1. Al2Cu [C2/m, monoclinic]: PET-OMat-S (machine-learned potential) volume 14.6 Å³/atom; vs measured: Al2Cu (I4/mcm): volume 14.96 Å³/atom (diffraction)
2. AlB2-type HfB2 [P6/mmm, hexagonal]: DFT-r2SCAN formation energy -1.07 eV/atom; vs measured: formation enthalpy -336.1 kJ/mol
3. LaPdTe [P-6m2, hexagonal]: AM05+SOC volume 24.4 Å³/atom
4. Nb6MoW3 [Amm2]: DFT-PBEsol (remark: without LO-TO splitting) highest zone-center phonon frequency 246 cm-1
5. A15 Nb3Pt [Pm-3n]: DFT-HSE06 density of states within about 0.2 eV of the Fermi level 1.032 states/eV per atom
6. Ta2CrCo [Fm-3m, cubic], in the Ta2CrRu lattice: DFT-HSE06 (remark: without LO-TO splitting) highest zone-center phonon frequency 264 cm-1
7. TaMnIr2 [I-4m2, tetragonal]: PET-OMat-S (machine-learned potential) (remark: not the ground state; without LO-TO splitting) highest zone-center phonon frequency 224 cm-1
8. AgCuSc2Se4 [I-42m, tetragonal]: DFT-PBEsol mean electronic relative permittivity 8.392, long-wavelength refractive index (mean over directions) 2.897